Computed values

LiO6OsW [Pbcn] | HSE06+D3 | computed energy band gap 1.7 eV
LiTeOF5 [C2/m] | DD-r2SCANH with spin-orbit coupling | computed energy band gap 8.5 eV
Mg2AlTaO6 [R3] | HSE06 | computed energy band gap 6.2 eV
MnFeF4 [I41md] | HSE06 | computed energy band gap 3.7 eV
KLu2AuO4 [P-3m1] | DD-r2SCANH with spin-orbit coupling | computed energy band gap 4.2 eV
barium disulfide (BaS2) [C2/c] | r2SCAN | computed energy band gap 1.9 eV [measured: BaS2 (C2/c): band gap 2.72 eV (nanostructure, diffuse reflectance)]
dicobalt silicide (Co2Si) [Fm-3m] | PBE | computed energy band gap 0.0 eV [measured: Co2Si (Pnma): band gap 0 eV (metallic, no gap)]
Cl7Cs3Hg2 [Pmm2] | HSE06 | computed energy band gap 3.6 eV